Crystal; Symmetry; System; lab value; Functional; Remark; Result
V6O13; C2/m, #12; -; density 3.9 g/cm³ (monoclinic); r2SCAN+U; -; "theoretical density 3.92 g/cm³; decomposition energy ΔE_d (compound minus competing phases) -2 meV/atom; N(E_F) 0.10 per eV per atom"
chalcopyrite ZnSnAs2; I-42d; (101) surface; -; r²SCAN; may be polar; E_surf 0.8 J m-2
LiAlSe2; Pna21, #33; -; band gap 3.6 eV (powder, optical band gap); evGW0 from r2SCAN; -; minimum vertical QP gap in eigenvalue-only self-consistent GW with fixed W (evGW0) 5.21 eV
Li2GeN2; P21/c; -; -; r²SCAN; -; theoretical band gap 3.4 eV
ZnSc3N2(20-21) surface; P63/mmc, #194; -; -; r²SCAN; perhaps lowered by a distortion; E_surf 1.3 J m-2
Gd2S3-type Sc2O3; Pnma; -; -; diffusion Monte Carlo on cohesion (with LDA's fixed nodes, against r2SCAN); -; change in cohesive energy on going from DFT to diffusion QMC -0.16 eV atom⁻¹
Zr3WN6; Ia-3, #206; -; -; r²SCAN; -; E_form -1.4 eV atom⁻¹
YCdTl; P63mc, #186; -; -; r²SCAN; -; average volume per atom 25 Å³/atom
VMnGa5; P4/mbm, #127; -; -; r²SCAN; -; average volume per atom 15 Å³/atom
BaMnC; P4/nmm, #129; -; -; r2SCAN+rVV10; -; "theoretical density 5.54 g/cm³; decomposition energy ΔE_d (compound minus competing phases) 55 meV/atom; cohesive energy (E_coh) 4.50 eV atom⁻¹; N(E_F) 0.30 per eV per atom"
ErCoIn5; P4/mmm, #123; -; -; r²SCAN; -; "theoretical density 8.75 g/cm³; decomposition energy ΔE_d (compound minus competing phases) 1 meV/atom; N(E_F) 0.32 per eV per atom"
Ti3RhC2; P63/mmc, #194; -; -; DFT-LDA; -; net magnetic moment μ 0.0 μB/atom